Within mBEEF, Zr4AgGa (space group I422) (-2.4% [100] uniaxial strain, lateral dimensions fixed) is found to have a DOS within ~0.2 eV of EF of 1.093 states/eV per atom. HfMo5Ge2 (space group P-4m2) was studied in LDA, where its DOS within ~0.2 eV of EF equals 0.463 states/eV per atom. NbNi6Ga (space group P-6m2) was studied in vdW-DF-cx, where its DOS within ~0.2 eV of EF equals 0.470 states/eV per atom. Within PBEsol+SOC, rhombohedral lanthanum orthoferrite (under uniaxial strain of -3% in the [0001] direction) is found to have a DOS within ~0.2 eV of EF of 0.640 states/eV per atom, a largest local magnetic moment (spin contribution) of 3.007 μB and a largest orbital moment magnitude on any atom of 0.060 μB. In the lab, unstrained LaFeO3 (Pnma) shows an ordered moment of 4 μB (for Fe, 290 K, neutron powder diffraction). B2 YZn was studied in AM05, where its DOS within ~0.2 eV of EF equals 1.135 states/eV per atom and its mean Fermi speed equals 2.935 10⁵ m/s. SrAu2As2 (space group I4/mmm) was studied in r2SCAN, where its DOS within ~0.2 eV of EF equals 0.316 states/eV per atom. HfAg5 (space group P4/mmm) was studied in HSE06, where its DOS within ~0.2 eV of EF equals 0.462 states/eV per atom. Ni3Ga (space group Pm-3m) was studied in LDA, where its DOS within ~0.2 eV of EF equals 1.088 states/eV per atom, its mean Fermi speed equals 2.167 10⁵ m/s, its spin polarization P close to the Fermi level equals -25.47 % and its largest local magnetic moment (spin contribution) equals 0.216 μB. Within OFR2, TiWCoCu (space group Pmmm) (under uniaxial strain of +1% in the [001] direction) is found to have a DOS within ~0.2 eV of EF of 0.876 states/eV per atom, a mean Fermi speed of 3.792 10⁵ m/s, an E_strained − E_unstrained of 0.503 meV per atom and a uniaxial tensile stress (negative in compression) of 1.575 GPa. ZrAl3-type Pd3In (space group I4/mmm) (+1% biaxial strain in the (100) plane) was studied in r2SCAN (remark: doubtful: the average over energy may be far from the value at the Fermi level itself, and can even change the other way), where its DOS within ~0.2 eV of EF equals 0.320 states/eV per atom. Within PBEsol, omega-phase titanium (under uniaxial strain of -2.4% in the [1-100] direction) (remark: doubtful: the average over energy may be far from the value at the Fermi level itself, and can even change the other way) is found to have a DOS within ~0.2 eV of EF of 0.977 states/eV per atom. Nb3VC2Si2 (space group Pm) was studied in LDA (VWN), where its DOS within ~0.2 eV of EF equals 0.514 states/eV per atom. Within rVV10, CaGaSi (space group Pmmm) is found to have a DOS within ~0.2 eV of EF of 0.355 states/eV per atom. Ti3Pt2Au (space group P4/mmm) was studied in HSE06, where its DOS within ~0.2 eV of EF equals 0.813 states/eV per atom. Within rev-vdW-DF2, CaHfIr (space group P4/nmm) is found to have a DOS within ~0.2 eV of EF of 1.054 states/eV per atom. Ta2W2MoN5 (space group P3m1) (under uniaxial strain of +0.8% in the [0001] direction) was studied in HSE06, where its DOS within ~0.2 eV of EF equals 0.362 states/eV per atom, its E_strained − E_unstrained equals 1.452 meV per atom and its uniaxial tensile stress (negative in compression) equals 4.576 GPa.